Computed values

## PdRuFe$_7$V in P4mm
r2SCAN meta-GGA results
density: 8.65 g/cm^3
energy relative to competing phases: 50 meV per atom
cohesive energy E$_c$: 4.83 eV atom⁻¹
DOS at the Fermi level: 0.63 per eV per atom

## La$_3$GeC (100) surface in Pnma
r2SCAN meta-GGA results
surface energy σ: 0.63 J m-2

## Er2Au in Pnma
r2SCAN meta-GGA results
modulus of rigidity: 27 GPa
elastic modulus (E): 71 GPa

## GdNaBr$_4$ in P2/c
PBEsol ΔSCF, scaled to measurement results
estimated lowest 4f→5d absorption energy of Ce³⁺: 3.62 eV

## AlGa$_2$Nb (110) surface in I$\bar{4}$m2
r2SCAN meta-GGA results
work function Φ: 3.99 eV

## ordered Ba$_{0.5}$Ca$_{0.5}$H$_2$ in P2$_1$/m
r2SCAN meta-GGA results
density: 3.33 g/cm^3
energy relative to competing phases: 46 meV per atom
cohesive energy E$_c$: 2.85 eV atom⁻¹

## CrNa$_3$O$_4$ (101) surface in P$\bar{4}$2m
r2SCAN meta-GGA results
surface energy σ: 0.47 J m-2

## Mg5Nb4O15 in P-3
r2SCAN meta-GGA results
K$_0$: 182 GPa

## GaMo$_3$Si$_5$ in Pnma
r2SCAN meta-GGA results
total magnetic moment per atom: 0.00 Bohr magnetons per atom

## (201)-oriented SmCo₂RuB₂ surface in Cmmm
RPBE results
adsorption energy of intact N$_2$ (RPBE): -1.01 eV

## BaPbAl$_4$O$_{14}$B$_4$ in P$\bar{1}$
r2SCAN meta-GGA results
computed band gap E$_g$: 4.22 eV

## Al$_6$GaSb$_7$ in R3
r2SCAN+rVV10 results
modulus of rigidity: 33 GPa
elastic modulus (E): 82 GPa

## Ba$_{11}$As$_4$Se$_5$ in Cc
r2SCAN meta-GGA results
formation energy: -1.82 eV atom⁻¹

## orthorhombic ZrCaO$_3$ in Pnma
r2SCAN meta-GGA results
computed band gap E$_g$: 4.58 eV

## Rh$_2$FeSc in Fm$\bar{3}$m
r2SCAN meta-GGA results
density: 8.57 g/cm^3
cohesive energy E$_c$: 5.51 eV atom⁻¹
DOS at the Fermi level: 0.446 per eV per atom

## WMnYKO$_6$ in P2$_1$
HSE06 hybrid DFT results
formation energy: -2.53 eV atom⁻¹

## Mg$_4$KP$_3$ in R$\bar{3}$m
HSE06 hybrid DFT results
computed band gap E$_g$: 1.93 eV

## SnB$_4$O$_7$ in Cc
HSE06 hybrid DFT results
computed E$_g$^dir: 4.56 eV

## Cs19InAs4S16F8 in Amm2
r2SCAN meta-GGA results
formation energy: -1.57 eV atom⁻¹

## Ta$_2$Ca$_3$O$_8$ in I4$_1$/a
HSE06 hybrid DFT results
computed band gap E$_g$: 5.86 eV

## TaTe2 in C2/m
r2SCAN+D4 results
modulus of rigidity: 25 GPa
elastic modulus (E): 63 GPa

## In$_3$Zr in I4/mmm
r2SCAN meta-GGA results
K$_0$: 85 GPa

## LiCa4B3N6 in Im-3m
DD-r2SCANH results
computed band gap E$_g$: 4.32 eV

## LaScS2 in R-3m
r2SCAN meta-GGA results
density: 4.83 g/cm^3
energy relative to competing phases: 43 meV per atom
cohesive energy E$_c$: 5.70 eV atom⁻¹
DOS at the Fermi level: 0.46 per eV per atom

## SnPtO$_4$ in Pnma
r2SCAN+rVV10 results
modulus of rigidity: 75 GPa
elastic modulus (E): 193 GPa

## InN (11$\bar{2}$1) surface in P6$_3$mc
r2SCAN+rVV10 results
surface energy σ: 1.95 J m-2

## AlN in Fm-3m
r2SCAN+rVV10 results
CB to CB+1 separation ΔE at the CBM k-point: 0.39 eV
smallest energy separation to the next band among states near the valence band maximum: 0.00 eV
hole effective mass in the lightest direction: 0.98 m_e
hole effective mass in the heaviest direction: 0.98 m_e
splitting between the spin-up and spin-down valence band maxima: 0.00 eV
vertical energy spacing from the valence band edge to the next band below: 0.00 eV

## LaCrB4 in Pbam
r2SCAN meta-GGA results
K$_0$: 178 GPa

## MgUHf22O24N16 in Pm
r2SCANh results
density: 8.93 g/cm^3
energy relative to competing phases: 51 meV per atom

## Al$_2$ZrGe in I4/mmm
r2SCAN meta-GGA results
cell volume per atom: 17.3 Å³ per atom

## Mo$_2$Nb$_2$O$_{11}$ in Imm2
r2SCAN+rVV10 results
total magnetic moment per atom: 0.00 Bohr magnetons per atom

## CsC$_6$ in P6/mmm
r2SCAN, harmonic results
lowest optical phonon frequency ω$_{opt}$(Γ) in r2SCAN (< 0 if imaginary): 53 cm^-1
maximum Γ-point phonon frequency ω$_{max}$ (r²SCAN, no non-analytic term correction): 1396 cm^-1
r2SCAN frequency of the softest cell-doubling mode (imaginary shown as negative): 17 cm^-1
frequency of the most unstable phonon mode from r2SCAN (negative, or 0 if all modes are stable): 0 cm^-1
ω$_{max}$ (r2SCAN): 1503 cm^-1
first moment of the normalized r2SCAN phonon density of states: 763 cm^-1